First-principles data

PVO₄ [Cmmm, orthorhombic], ε_biax = +2.4% in the (001) plane, all other strains zero
functional: DFT (PBEsol)
density of states within about 0.4 eV of the Fermi level: 0.389 states/eV per atom
largest spin moment on one atom: 1.079 μB
energy relative to the unstrained cell: 18.63 meV/atom
mean in-plane stress, positive in tension: 13.41 GPa
measured: PVO4 (Cmcm): ordered moment 0.8 μB (for V, at 2 K, by neutron diffraction, on a powder)

aluminum arsenide, -1% uniaxial strain parallel to [111]
functional: WC
calculated smallest direct gap: 1.626 eV
measured: unstrained AlAs (zincblende, F-43m): smallest direct gap 3.0 eV

LiBSiSe4 [I-4]
functional: DFT (PBEsol)
formation energy: -0.50 eV/atom

PbZnO₂ [P4mm, tetragonal], lattice fixed to that of SnZnO₂
functional: rVV10
mean distance to the nearest neighbour: 2.099 Å
mean distance from the Pb site to its 4 nearest neighbours: 2.352 Å